Crystal & Symmetry & Case & Method & Remark & Result & expt. \\
\hline
V4As2CN & P-3m1 & on the lattice of V4Au2CN & PBEsol+DMFT & - & largest lasting moment of a d shell in the paramagnet 0.491 μB; largest instantaneous moment of a d shell 1.921 μB; mass enhancement of the quasiparticles 1.415 & - \\
Cd3HgSe4 & R3m & - & r2SCAN0 & - & calculated band gap 1.8 eV & - \\
ScTi$_2$Zn$_6$ & P6/mmm & - & GGA-PBEsol & - & density of states within about 0.2 eV of the Fermi level 0.819 states/eV per atom; shear modulus (Hill average) 64.95 GPa; Young's modulus (Hill average) 162.0 GPa; elastic constant C11 223.8 GPa; elastic constant C12 55.42 GPa; elastic constant C13 71.48 GPa & - \\
Sn4SSeTe2 & R-3m & at 1.5 GPa & PET-OMat-S (machine-learned potential) & - & volume 29 Å³/atom & - \\
MgCd$_3$O$_4$ & Cmmm & - & GGA-PBEsol & - & lowest optical phonon at the zone centre (negative if imaginary) 92.08 cm⁻¹ & - \\
MgZn$_5$S$_6$ & P3m1 & - & LDA (VWN) & - & calculated smallest direct gap 1.982 eV & - \\
anatase titania & I4$_1$/amd & +1.6% strain applied along the [001] axis & r²SCAN & - & volume 11 Å³/atom & unstrained TiO2 (I41/amd): volume = 11.36 Å³/atom (diffraction) \\
Sn$_2$Si$_3$Ge$_3$ & Pm & -1% strain applied along the [001] axis & HSE & - & calculated smallest direct gap 0.687 eV & - \\
L12 Fe$_3$Ga & - & +2% (001) biaxial strain & LDA & without LO-TO splitting & highest zone-center phonon 314 cm-1 & - \\
TaVW$_2$ & P2/m & - & r²SCAN & - & formation energy 0.0 eV/atom & - \\
Cr3Si-type Mo$_3$Sn & - & -1% (001) biaxial strain & HSE & - & volume 16 Å³/atom & - \\
Y$_4$S$_2$TeSeH$_4$ & C2/m & - & SCAN & doubtful: it includes the strain energy of another functional's geometry & formation energy -1.6 eV/atom & - \\